{"formula": "rutile molybdenum dioxide", "sg": "#136", "xc": "PBEsol", "density of states within about 0.2 eV of the Fermi level [states/eV per atom]": 0.548, "spin polarisation near the Fermi level [%]": 36.63}
{"formula": "Nb1 Ni1 Sn1", "sg": "#216", "case": "under 1.5 GPa pressure", "xc": "OFR2", "density of states within about 0.2 eV of the Fermi level [states/eV per atom]": 1.221, "mean Fermi velocity [10⁵ m/s]": 2.286}
{"formula": "Ca1 Cu4 Y1", "sg": "#216", "xc": "r2SCAN-L", "density of states within about 0.2 eV of the Fermi level [states/eV per atom]": 0.574}
{"formula": "Rh3PtAl4", "sg": "P4/mmm", "xc": "HSE06", "density of states within about 0.2 eV of the Fermi level [states/eV per atom]": 0.263}
{"formula": "P1 Pd1 Ru1", "sg": "#129", "case": "at the lattice parameters of CoPdP", "xc": "r²SCAN", "density of states within about 0.2 eV of the Fermi level [states/eV per atom]": 0.652, "Drude plasma energy (mean over directions) [eV]": 4.995, "Drude plasma energy (in the basal plane) [eV]": 5.587, "Drude plasma energy (along c) [eV]": 3.526, "resistivity times mean free path, ρλ (mean over directions) [10⁻¹⁶ Ω m²]": 8.986, "resistivity times mean free path, ρλ (in the basal plane) [10⁻¹⁶ Ω m²]": 7.495}
{"formula": "Co1 Fe1 Nb1 Si1", "sg": "#216", "xc": "BLYP", "density of states within about 0.2 eV of the Fermi level [states/eV per atom]": 0.338, "mean Fermi velocity [10⁵ m/s]": 2.685, "spin polarisation near the Fermi level [%]": 88.43, "largest spin moment on one atom [μB]": 1.014}
{"formula": "ZrNbRe2", "sg": "P4/mmm", "case": "+2.25% shear strain between [100] and [001]", "xc": "PBEsol", "density of states within about 0.2 eV of the Fermi level [states/eV per atom]": 0.591, "mean Fermi velocity [10⁵ m/s]": 5.465, "energy relative to the unstrained cell [meV/atom]": 2.530, "shear stress [GPa]": 2.215}
{"formula": "Fe1 Ga2 O4", "sg": "#164", "xc": "r2SCAN+rVV10", "density of states within about 0.2 eV of the Fermi level [states/eV per atom]": 0.294, "spin polarisation near the Fermi level [%]": -86.73, "shear modulus (Hill average) [GPa]": 44.24, "Young's modulus (Hill average) [GPa]": 117.8, "elastic constant C11 [GPa]": 260.1, "elastic constant C12 [GPa]": 131.4}
{"formula": "Ge1 Ni2 S4", "sg": "#121", "xc": "TM", "remark": "doubtful: a missing or small moment may come from starting with too little spin, or none", "density of states within about 0.2 eV of the Fermi level [states/eV per atom]": 0.812}
{"formula": "Y1 Zr3", "sg": "#194", "xc": "optB88-vdW", "density of states within about 0.2 eV of the Fermi level [states/eV per atom]": 0.947}
{"formula": "Pb2 Y1", "sg": "#63", "case": "under biaxial strain of +1.5% in the (100) plane", "xc": "HSE06", "remark": "doubtful", "density of states within about 0.2 eV of the Fermi level [states/eV per atom]": 0.447}
{"formula": "Al4 N2 P1 Sb1", "sg": "#6", "xc": "r²SCAN", "density of states within about 0.2 eV of the Fermi level [states/eV per atom]": 0.131}
{"formula": "L10 iron platinum", "sg": "#123", "case": "under 6 GPa pressure", "xc": "PBEsol", "density of states within about 0.2 eV of the Fermi level [states/eV per atom]": 0.632, "mean Fermi velocity [10⁵ m/s]": 5.192, "spin polarisation near the Fermi level [%]": -29.47, "largest spin moment on one atom [μB]": 2.850, "experimental value": "FePt (P4/mmm): ordered moment 2.8 μB (for Fe, by neutron diffraction, on a bulk sample)"}
{"formula": "N5 Ta4 W1", "sg": "#187", "xc": "r²SCAN", "density of states within about 0.2 eV of the Fermi level [states/eV per atom]": 0.225}
{"formula": "Pd1 Rh2 Ru1", "sg": "#123", "xc": "r²SCAN", "density of states within about 0.2 eV of the Fermi level [states/eV per atom]": 1.097, "mean Fermi velocity [10⁵ m/s]": 4.623, "Drude plasma energy (mean over directions) [eV]": 7.472, "Drude plasma energy (in the basal plane) [eV]": 7.944, "Drude plasma energy (along c) [eV]": 6.424, "resistivity times mean free path, ρλ (mean over directions) [10⁻¹⁶ Ω m²]": 4.955}
{"formula": "NiCo2Si3", "sg": "P4/mmm", "case": "on the lattice of RuCo2Si3", "xc": "WC", "density of states within about 0.2 eV of the Fermi level [states/eV per atom]": 0.708}
{"formula": "hcp elemental silver", "sg": "#194", "case": "+1.5% shear, axes [11-20] and [0001]", "xc": "PBEsol+D3(BJ)", "density of states within about 0.2 eV of the Fermi level [states/eV per atom]": 0.275, "mean Fermi velocity [10⁵ m/s]": 13.32, "energy relative to the unstrained cell [meV/atom]": 0.131, "shear stress [GPa]": 0.388}
{"formula": "pentacopper silicide (Cu5Si)", "sg": "#155", "case": "at the lattice parameters of Cu5Ge", "xc": "r²SCAN", "density of states within about 0.2 eV of the Fermi level [states/eV per atom]": 0.285}
{"formula": "Tl2AlGaS4", "sg": "I-42m", "xc": "vdW-DF", "density of states within about 0.2 eV of the Fermi level [states/eV per atom]": 0.118}
{"formula": "Cd2SnSiAs4", "sg": "I-42m", "case": "+3.6% uniaxial strain along [100], other dimensions held", "xc": "LDA", "density of states within about 0.2 eV of the Fermi level [states/eV per atom]": 0.115, "energy relative to the unstrained cell [meV/atom]": 8.515, "uniaxial stress, positive in tension [GPa]": 2.882}
{"formula": "Ca1 Pt2 Y1", "sg": "#123", "case": "+0.75% [001] uniaxial strain", "xc": "PBEsol", "density of states within about 0.2 eV of the Fermi level [states/eV per atom]": 0.427, "energy relative to the unstrained cell [meV/atom]": 0.364, "uniaxial stress, positive in tension [GPa]": 0.632}
{"formula": "MoWGe4", "sg": "Cmmm", "case": "at 6 GPa", "xc": "LDA", "density of states within about 0.2 eV of the Fermi level [states/eV per atom]": 0.251}
{"formula": "Bi4 Sb1 Y5", "sg": "#71", "xc": "r²SCAN", "density of states within about 0.2 eV of the Fermi level [states/eV per atom]": 0.112}
{"formula": "In1 Si1 Sr2", "sg": "#38", "xc": "r²SCAN", "density of states within about 0.2 eV of the Fermi level [states/eV per atom]": 0.312, "mean Fermi velocity [10⁵ m/s]": 4.189, "Drude plasma energy (mean over directions) [eV]": 2.202, "resistivity times mean free path, ρλ (mean over directions) [10⁻¹⁶ Ω m²]": 46.73}
{"formula": "Ni1 Pd1 Sn1 Ti1", "sg": "#216", "xc": "AM05", "density of states within about 0.2 eV of the Fermi level [states/eV per atom]": 0.651, "mean Fermi velocity [10⁵ m/s]": 3.187}
{"formula": "W2RuCu", "sg": "Cmmm", "xc": "r²SCAN", "density of states within about 0.2 eV of the Fermi level [states/eV per atom]": 0.548, "Drude plasma energy (mean over directions) [eV]": 5.896, "resistivity times mean free path, ρλ (mean over directions) [10⁻¹⁶ Ω m²]": 9.237}
{"formula": "Co2 Cu1 Nb1", "sg": "#225", "xc": "SCAN", "density of states within about 0.2 eV of the Fermi level [states/eV per atom]": 0.326, "mean Fermi velocity [10⁵ m/s]": 3.253}
{"formula": "Ag1 Ba2", "sg": "#140", "xc": "optB88-vdW", "density of states within about 0.2 eV of the Fermi level [states/eV per atom]": 1.245}
{"formula": "Y2SiTe", "sg": "I41/amd", "case": "on the lattice of Y2SiSe", "xc": "SCAN+rVV10", "density of states within about 0.2 eV of the Fermi level [states/eV per atom]": 0.161}
{"formula": "Y6In2O", "sg": "Fm-3m", "xc": "LAK", "density of states within about 0.2 eV of the Fermi level [states/eV per atom]": 0.953}
{"formula": "Au5 Se1", "sg": "#189", "xc": "WC", "density of states within about 0.2 eV of the Fermi level [states/eV per atom]": 0.186}
{"formula": "Co2 Pb1 Sn3", "sg": "#42", "case": "under 6 GPa pressure", "xc": "r²SCAN", "density of states within about 0.2 eV of the Fermi level [states/eV per atom]": 0.450}